Computed values

PET-OMAD-S (machine-learned potential) run on trigonal potassium hexafluorogermanate (space group P-3m1), uniaxial strain ε = +1.5% along [0001] finished: V/N = 14.4 Å^3/atom; vs experiment: unstrained K2GeF6 (P-3m1): volume = 14.13 Å³/atom (diffraction)
MACE-MPA-0 (machine-learned potential) run on tetragonal HfSnO4 (space group P-4m2) finished: V/N = 11.5 Å^3/atom
PBEsol run on monoclinic Mg2ZnO3 (space group C2/m) finished: mh* (harmonic average over directions) = 1.425 m0
PBE run on CaF2-type cobalt disilicide, at 12 GPa finished: V/N = 12.1 Å^3/atom; vs experiment: CoSi2 (Fm-3m) at ambient pressure: volume = 12.87 Å³/atom (diffraction)
PET-OMAD-S (machine-learned potential) run on tetragonal InBN2 (space group I-42d) finished: lowest optical-branch frequency at the BZ center (negative for an imaginary mode) = 155.7 1/cm
PBE+D3(BJ) run on ZrMo2O8 (space group P-3m1), -1.5% biaxial strain in the (0001) plane finished: V/N = 16.3 Å^3/atom; vs experiment: unstrained ZrMo2O8 (C2/c): volume = 13.00 Å³/atom (diffraction)
PBE run on trigonal Co2NiSi6 (space group P-3m1), uniaxial strain ε = +1.2% along [0001] finished: mean density of states in a window of roughly ±0.2 eV centred on EF = 0.235 states/eV per atom, energy relative to the unstrained structure = 1.460 meV atom⁻¹, uniaxial stress (tension positive) = 3.354 GPa
PBE run on Sc2LaAlO6 (space group R3), at 3 GPa finished: V/N = 12.0 Å^3/atom
PBE run on CrB-type NdGa, +1% (010) biaxial strain finished: mean density of states in a window of roughly ±0.2 eV centred on EF = 2.488 states/eV per atom, average Fermi velocity = 1.145 10⁵ m/s, spin polarisation of the electronic states near the Fermi level = 52.84 %, largest single-site spin moment (m_max) = 3.149 μ_B, energy relative to the unstrained structure = 0.960 meV atom⁻¹, average in-plane stress (tensile positive) = 0.641 GPa
PBE+U run on rhombohedral KCr7O12 (space group R-3) finished: unit-cell edge length a = 10.79 Å, c = 6.145 Å
PBE run on Ga2Ge2S5, ultrathin sheet, constrained to the Sc2Ge2S5 lattice finished: ionization energy = 5.54 eV
GFN1-xTB (tight binding) run on titanium diselenide, ultrathin sheet, ε_biax = -1.2% in plane finished: mean density of states in a window of roughly ±0.2 eV centred on EF = 0.549 states/eV per atom, energy relative to the unstrained structure = 1.321 meV atom⁻¹, average in-plane stress (tensile positive) = -0.474 N/m
PBEsol run on rhombohedral ScZnAlO4 (space group R3m), -2.4% (0001) biaxial strain (remark: doubtful) finished: mh* (harmonic average over directions) = 1.801 m0
MACE-MPA-0 (machine-learned potential) run on monoclinic Nb2AsP (space group Pc), +1.5% (001) biaxial strain finished: V/N = 16.8 Å^3/atom
PBE run on AlB2-type lutetium diboride (space group P6/mmm) (remark: without LO-TO splitting) finished: top zone-centre optical mode = 699 1/cm
PBEsol run on tetragonal Ba3Sn2Te7 (space group I4/mmm) finished: unit-cell edge length a = 5.573 Å, c = 27.97 Å, density = 5.896 g/cm3, average nearest-neighbour interatomic distance = 3.014 Å, minimum distance from Te to its nearest neighbors = 2.737 Å, maximum distance from Te to its first-shell neighbors = 3.132 Å
PBEsol run on rhombohedral BaAl2SnO6 (space group R32) (remark: doubtful: the gap is so narrow that the bands may be inverted) finished: electron effective mass = 0.18 m0
PBEsol run on fcc nickel finished: mean density of states in a window of roughly ±0.2 eV centred on EF = 1.627 states/eV per atom, average Fermi velocity = 2.910 10⁵ m/s, spin polarisation of the electronic states near the Fermi level = -78.96 %, largest single-site spin moment (m_max) = 0.677 μ_B; vs experiment: ordered moment = 0.6 μB (fcc, for Ni, 0 K, neutron diffraction)
PBE+D3(BJ) run on hexagonal PbCdTe2 (space group P-6m2) finished: E_f = -0.08 eV per atom
PBE run on Ru2GeSi (space group P21), +1.5% uniaxial strain along [010] finished: energy relative to the unstrained structure = 1.473 meV atom⁻¹, uniaxial stress (tension positive) = 2.215 GPa
PBE run on indium monoselenide, ultrathin sheet finished: lowest optical-branch frequency at the BZ center (negative for an imaginary mode) = 32.72 1/cm
revPBE run on orthorhombic MnCoPtPd (space group Pmmm) finished: net spin moment = 1.42 μB per atom
HSE06@PBE run on orthorhombic yttrium orthoaluminate (space group Imma), uniaxial strain ε = +1.5% along [001] finished: computed bandgap = 6.17 eV
r2SCAN run on B2 ruthenium aluminide finished: V/N = 13.3 Å^3/atom; vs experiment: volume = 13.39 Å³/atom (diffraction)
LDA run on tantalum dioxide, ultrathin sheet finished: mean density of states in a window of roughly ±0.2 eV centred on EF = 0.627 states/eV per atom
PET-OMat-S (machine-learned potential) run on bcc rubidium finished: V/N = 90.4 Å^3/atom; vs experiment: volume = 88.70 Å³/atom (90 K, diffraction)
SevenNet-l3i5 (machine-learned potential) run on Sr2NbTiO6 (space group P4/mmm) (remark: without LO-TO splitting) finished: top zone-centre optical mode = 596 1/cm
r2SCAN run on InGaS2, ultrathin sheet, ε_biax = +1.5% in plane finished: energy relative to the unstrained structure = 3.729 meV atom⁻¹, average in-plane stress (tensile positive) = 1.385 N/m
HSE06@PBE run on Ba2YGaTe5 (space group Cmc21), -1.2% uniaxial strain along [001] finished: computed bandgap = 0.90 eV; vs experiment: unstrained Ba2YGaTe5 (Cmc21): band gap = 1.08 eV (powder, diffuse reflectance)
r2SCAN+rVV10 run on 1T-niobium diselenide (space group P-3m1) (remark: without LO-TO splitting) finished: top zone-centre optical mode = 309 1/cm
PBEsol run on cubic cesium hexabromoselenate (space group Fm-3m), +2.4% uniaxial deformation along [111], cell otherwise fixed finished: average nearest-neighbour interatomic distance = 2.846 Å, minimum distance from Br to its nearest neighbors = 2.580 Å, maximum distance from Br to its first-shell neighbors = 2.580 Å
MACE-MPA-0 (machine-learned potential) run on spinel iron chromite, +1% (001) biaxial strain finished: energy relative to the unstrained structure = 1.304 meV atom⁻¹, average in-plane stress (tensile positive) = 1.897 GPa